DFT results

formula & space group & case & experimental value & theory & remark & result \\
\hline
InGa5B2P8 & R3m & - & - & r2SCAN+SOC & - & heat of formation -0.27 eV per atom \\
Ga$_{3}$BP$_{4}$ & R3m & - & - & GFN1-xTB (tight binding) & - & min. optical phonon freq. at Γ (imag. as negative) 59.62 1/cm \\
VRu2Zn & P4/mmm & at 8 GPa & - & r²SCAN & - & min. optical phonon freq. at Γ (imag. as negative) 109.0 1/cm \\
sinoite (Si$_{2}$N$_{2}$O) & - & -1.5% uniaxial strain along [001], other dimensions held & - & GLLB-SC & - & theoretical electronic band gap 8.31 eV \\
ordered CaIn$_{1.5}$Ga$_{0.5}$Te$_{4}$ & Pm & +2.4% biaxial strain in the (010) plane & - & GW (G₀W₀@r2SCAN) & - & theoretical electronic band gap 1.72 eV \\
GaSbO$_{4}$ & P2/c & - & - & AK13 & - & relative permittivity ε$_{r}$ (electronic contribution, averaged over directions) 3.979; direction-averaged n(0) 1.995 \\
TiMo$_{3}$Si$_{2}$C$_{6}$ & P3m1 & -0.75% uniaxial strain along [0001] & - & HISS+SOC & - & DOS within ~0.4 eV of E$_{F}$ 0.278 states/eV per atom; strain energy per atom 0.714 meV atom⁻¹; uniaxial stress (tension positive) -2.729 GPa \\
AlBN$_{2}$ & R3m & at 15 GPa & - & r²SCAN & - & unit-cell edge length a 2.794 Å; cell length c 27.51 Å; ρ 3.524 g/cm3; ⟨d$_{NN}$⟩ 1.630 Å; d$_{min}$(N–first shell) 1.502 Å; distance from N to its farthest first-shell neighbor 1.844 Å \\
β-HgS & - & - & HgS (F-43m): highest zone-centre phonon = 177 cm⁻¹ (film, optical spectra) & PBEsol+D3 & doubtful: the differences between the cells may be largely numerical noise or rounding; without LO-TO splitting & ω$_{max}$(Γ) 215 1/cm \\
Cs$_{2}$TaOF$_{5}$ & I4mm & - & - & r2SCAN+D3(BJ)-ATM & without LO-TO splitting & ω$_{max}$(Γ) 884 1/cm \\
TaAu$_{4}$ & C2/m & on the lattice of VAu4 & - & r²SCAN & - & DOS within ~0.4 eV of E$_{F}$ 0.687 states/eV per atom; highest Γ-point phonon frequency of the simulation cell 154.5 1/cm \\
Na$_{3}$Sr$_{3}$AsSb$_{2}$ & P$\bar{6}$2m & at 6 GPa & - & r²SCAN & without LO-TO splitting & ω$_{max}$(Γ) 241 1/cm \\
CaMgLa$_{2}$ & Fm$\bar{3}$m & - & - & HSE06 & - & min. optical phonon freq. at Γ (imag. as negative) 99.18 1/cm \\
Cd2ZnSeTe2 & I-4m2 & - & - & Stillinger-Weber (force field) & - & second-order elastic constant C$_{44}$ 25.21 GPa; Poisson's ratio (Voigt–Reuss–Hill average) 0.299; isotropic aggregate V$_{P}$ 3.695 km/s; transverse sound velocity v$_{t}$ of the polycrystalline aggregate 1.977 km/s; Debye temperature from elastic constants 211.8 K \\
HfNbC2 & R3m & - & - & HSE06 & - & Debye temperature from elastic constants 510.9 K \\
MgGa2GeN4 & I-42m & - & - & PBEsol & - & static dielectric constant κ 9.8 \\
InGaNBi & P3m1 & - & - & HSE12s & - & DOS within ~0.2 eV of E$_{F}$ 0.179 states/eV per atom; modulus of rigidity (Hill average) 14.60 GPa; isotropic Young's modulus in the Voigt–Reuss–Hill (VRH) scheme 38.77 GPa; second-order elastic constant C$_{11}$ 109.3 GPa; second-order elastic constant C$_{12}$ 38.89 GPa; second-order elastic constant C$_{13}$ 5.38 GPa \\
TiAg & Pmma & +1.2% biaxial strain in the (010) plane & - & r²SCAN & doubtful & strain energy per atom 2.033 meV atom⁻¹ \\
InAl$_{2}$GaAsBi$_{3}$ & Pm & - & - & PET-MAD-S 1.6 (machine-learned potential) & - & volume 31.1 Å^3/atom \\
gray Se & - & +2% uniaxial strain along [0001] & - & rVV10 & - & strain energy per atom 1.958 meV atom⁻¹; uniaxial stress (tension positive) 1.195 GPa \\
cubic Mn$_{2}$RuSn & F$\bar{4}$3m & -1% biaxial strain in the (111) plane & - & SevenNet-l3i5 (machine-learned potential) & - & volume 15.4 Å^3/atom \\
FrScSe$_{2}$ & P6$_{3}$/mmc & - & - & PBEsol & without LO-TO splitting & ω$_{max}$(Γ) 279 1/cm \\
dolomite CaMgC2O6 & R-3 & +0.5% uniaxial strain along [0001] & - & r²SCAN & - & mean ε$_{trans}$ -0.110 % \\
B2 TiRu & - & -1.5% uniaxial strain along [111] & - & SevenNet-l3i5 (machine-learned potential) & - & min. optical phonon freq. at Γ (imag. as negative) 146.8 1/cm \\